At the HSE level, the (100) surface of Sc2Mn2Ga2C [C2/m] (8.7 Å film) shows a magnetization M of 1.11 μB per atom.
According to DFT-LDA, the LiTl2TiCl6(10-10) surface [R-3] (4.0 Å film) has a magnetization M of 0.10 μB per atom.
At the HSE12s level, CuCo3Al2 [P4/mmm] (remark: doubtful: the cell isn't fully relaxed) shows a magnetization M of 0.85 μB per atom.
According to PBEsol+SOC, the UNi2As2(100) surface [P4/nmm] (4.1 Å film) (remark: doubtful) has a magnetization M of 0.20 μB per atom.
At the r²SCAN level, MnCu2Al Heusler alloy shows a magnetization M of 0.94 μB per atom. Measurements on MnCu2Al (Fm-3m) find a saturation moment per atom of 1.03 μB (Heusler, 0 K).
At the DFT-LDA level, a (110) film of GdAl (about 8 Å thick, with Mg for the outermost Al) shows a magnetization M of 3.66 μB per atom.
According to r²SCAN, a (001) slab of NiAu (about 14 Å thick, with Pd for the outermost Au) has a magnetization M of 0.46 μB per atom.
At the r2SCAN+rVV10 level, the NaCrF6(001) surface [Fm-3m] (8.1 Å film) shows a magnetization M of 0.12 μB per atom.
At the GGA-PBEsol level, a 2D sheet of U4O8BrCl3 shows a magnetization M of 0.25 μB per atom.
According to DFT-LDA, the Co5Pd3(11-20) surface [P3m1] (6.5 Å film) has a magnetization M of 1.22 μB per atom.
According to HSE, FeNi2 [Cmcm] has a magnetization M of 1.57 μB per atom. When FeNi2 (alloy, Fm-3m) is measured, the saturation moment per atom is 1.444 μB (2 K, SQUID).
According to HSE, scheelite-type HoVO4 has a magnetization M of 0.67 μB per atom.